Simulation summary

Calculations on Na2Mn2SbAs (space group P4mm) with r²SCAN yield a theoretical least direct gap of 1.01 eV.
With HSE, we obtain for K2Lu5Au3O10 (space group R-3m) a theoretical least direct gap of 3.59 eV.
With HSE, we obtain for Lu2MgSe4 (space group Fd-3m) a theoretical least direct gap of 2.29 eV.
Calculations on LiLuO2 (space group I41/amd) with HSE yield a theoretical least direct gap of 6.03 eV.
With r²SCAN, we obtain for Sr2MnO3F (space group I4mm) a theoretical least direct gap of 1.13 eV.
Calculations on ordered Mg0.25Hg0.75Se (space group I-42m) with HSE yield a theoretical least direct gap of 0.78 eV.
With HSE06+D3, we obtain for Pd3IBr5 (space group P1) a theoretical least direct gap of 1.65 eV, a density of 5.81 g/cm³ and an energy above competing phases of 56 meV/atom.
As measured, Cs2O (R-3m) has a smallest direct gap of 2.2 eV (powder, 4.2 K, optical absorption). With HSE, we obtain for Cs2O (space group Fm-3m) a theoretical least direct gap of 2.96 eV.
Calculations on CsAlI4 (space group I41/a) with HSEsol yield a theoretical least direct gap of 4.20 eV, a theoretical band gap with spin-orbit coupling of 4.02 eV, a density of 3.87 g/cm³ and an energy above competing phases of 36 meV/atom.
With r²SCAN, we obtain for triclinic Mg2B2O5 a theoretical least direct gap of 6.14 eV.
With r²SCAN, we obtain for Ba3NiTa2O9 (space group P-3m1) a theoretical least direct gap of 3.15 eV.
With HSE, we obtain for LaCuZnAs2 (space group Cm) a theoretical least direct gap of 1.12 eV.
With HSE, we obtain for AcAsSe (space group P21/m) a theoretical least direct gap of 0.91 eV and a theoretical band gap with spin-orbit coupling of 0.88 eV.
With HSEsol, we obtain for Cu4TiS4 (space group I-42m) a theoretical least direct gap of 2.42 eV, a density of 4.51 g/cm³ and an energy above competing phases of 90 meV/atom.
Calculations on Ba2YCuS4 (space group C2/m) with HSE yield a theoretical least direct gap of 2.08 eV.
When NaSbO3 (R-3) is measured, the band gap is 3.6 eV (ilmenite). Calculations on ilmenite NaSbO3 with HSE yield a theoretical least direct gap of 4.93 eV.
With HSE, we obtain for NaN5 (space group Pmn21) a theoretical least direct gap of 7.26 eV, a density of 1.76 g/cm³ and an energy above competing phases of 145 meV/atom.
With r²SCAN, we obtain for KRuO4 (space group I41/a) a theoretical least direct gap of 0.39 eV.
Calculations on LiPF6 (space group P-31c) with HSE yield a theoretical least direct gap of 10.82 eV.
Calculations on Ta3Cl7 (space group Cmce) with HSE yield a theoretical least direct gap of 1.83 eV.
Calculations on MgAgAs-type ErAuSn with r2SCAN+rVV10 (remark: 4f levels left out) yield a theoretical least direct gap of 1.20 eV.
With HSE, we obtain for Cs2Pb2S3 (space group R-3m) a theoretical least direct gap of 1.32 eV.
With HSE, we obtain for Cs2TlPBr6 (space group Fm-3m) a theoretical least direct gap of 1.19 eV.
When InS (Pnnm) is measured, the smallest direct gap is 2.44 eV (single crystal, 300 K, optical measurements). With GGA-PBE, we obtain for InS (space group C2/c) a theoretical least direct gap of 1.59 eV.